- RbBaTeF (space group P4/nmm, #129): PET-MAD-S 1.6+D3(BJ) (machine-learned potential) single-crystal elastic constant C44 15.49 GPa, Poisson's ratio from the Hill-averaged bulk and shear moduli 0.288, polycrystalline P-wave velocity 3.104 km s⁻¹, aggregate shear-wave velocity V$_S$ 1.694 km s⁻¹, elastic Debye temperature θ$_D$ 177.6 K
- Li2PbF6 (space group P-31m): DFT-PBEsol modulus of rigidity (Hill average) 33.39 GPa, aggregate Young's modulus Y (VRH) 84.26 GPa, single-crystal elastic constant C11 93.48 GPa, single-crystal elastic constant C12 32.88 GPa, single-crystal elastic constant C13 44.79 GPa
- C$_3$H$_5$P$_3$O$_8$ (space group Cmc2$_1$, #36): mTASK (remark: doubtful) hole effective mass (harmonic mean over directions) 3.496 mₑ
- CaIrO3-type MgGeO$_3$, (100) plane strained biaxially by -2%: DFT-HSE06 absorption edge at α = 10 μm⁻¹ 6.208 eV, reflectivity at 589 nm 8.695 %, optical constant n at 589 nm 1.836, imaginary part of the refractive index at 589 nm 0.000, optical constant n at 193 nm 2.076, imaginary part of the refractive index at 193 nm 0.176 [experimental value: unstrained MgGeO3 (phase not stated): refractive index = 1.755 (at 589 nm, middle principal value)]
- ordered Al$_{4.5}$Ga$_{1.5}$N (space group P-3m1, #164): SevenNet-l3i5 (machine-learned potential) single-crystal elastic constant C44 17.82 GPa, Poisson's ratio from the Hill-averaged bulk and shear moduli 0.363, polycrystalline P-wave velocity 4.766 km s⁻¹, aggregate shear-wave velocity V$_S$ 2.212 km s⁻¹, elastic Debye temperature θ$_D$ 298.9 K
- NaAs$_3$O$_4$I$_2$ (space group Amm2, #38), at 8 GPa: DFT-HSE06 computed band-gap energy 1.36 eV
- SnF$_2$O$_3$S$_2$ (space group P3$_1$21, #152): HSE06+D3(BJ) (remark: doubtful: it includes the strain energy of another functional's geometry) ΔE$_f$ -1.20 eV/atom
- Ba$_2$LaNbO$_6$ (space group C2/m, #12), ε_[010] = -3%, uniaxial: DFT-HSE06 computed minimum direct energy gap 4.751 eV, strain energy E$_s$ 7.123 meV atom⁻¹, σ (uniaxial, tension positive) -4.599 GPa
- ordered HfGe$_{0.5}$Si$_{0.5}$O$_4$ (space group I-4, #82), (001) plane strained biaxially by +1.5%: SCAN computed band-gap energy 4.95 eV
- SnClF3 (space group Cmcm), at 4 GPa: rVV10 computed minimum direct energy gap 1.690 eV
- NaSbSeTe (space group R3m, #160): PET-OMAD-S (machine-learned potential) bulk modulus B$_0$ 31 GPa
- CuFeS$_2$ (space group I-4, #82), ε_[001] = +1.5%, uniaxial: SevenNet-0 (machine-learned potential) volume per atom 18.0 Å³/atom [experimental value: unstrained CuFeS2 (I-42d): volume = 18.22 Å³/atom (diffraction)]
- Cd3Zn3SSe5 (space group Cm): DFT-r2SCAN average electron effective mass 0.12 mₑ
- KS (space group P-62m, #189): optB88-vdW computed minimum direct energy gap 1.656 eV
- Al2Si2O7 (space group Fd-3m): DFT-PBEsol volume per atom 8.3 Å³/atom
- ScNbMnFe (space group P-43m, #215): DFT-r2SCAN (remark: doubtful: it includes the strain energy of another functional's geometry) energy relative to the F-43m ordering -19.49 meV atom⁻¹
- HfMo$_6$P$_4$ (space group P-6m2, #187): r2SCAN+SOC near-Fermi-level density of states (DOS, window half-width ≈ 0.4 eV) 0.626 states/eV per atom
- CdGa2SnAs4 (space group I-42m): DFT-r2SCAN volume per atom 25.5 Å³/atom
- Na$_2$SnS$_2$Te (space group Imm2, #44): PBEsol+D3(BJ)-ATM average electron effective mass 0.26 mₑ
- Sc$_4$NiIn$_3$ (space group P4/mmm, #123), FM: DFT-PBEsol net spin moment 0.00 μB per atom
- Ti$_5$Pt$_3$Ni$_2$Ge$_5$ (space group C2, #5): evGW@r2SCAN computed band-gap energy 1.02 eV
- Hf$_4$C$_2$AsSe (space group P-6m2, #187), (0001) plane strained biaxially by -1.5%: SevenNet-0 (machine-learned potential) volume per atom 15.7 Å³/atom
- CoTi2S4 (space group C2/m): BEEF-vdW computed band-gap energy 0.00 eV
- ZrHf$_4$Co (space group P4/mmm, #123), ε_[001] = -2.4%, uniaxial: SevenNet-l3i5 (machine-learned potential) strain energy E$_s$ 2.425 meV atom⁻¹, σ (uniaxial, tension positive) -1.636 GPa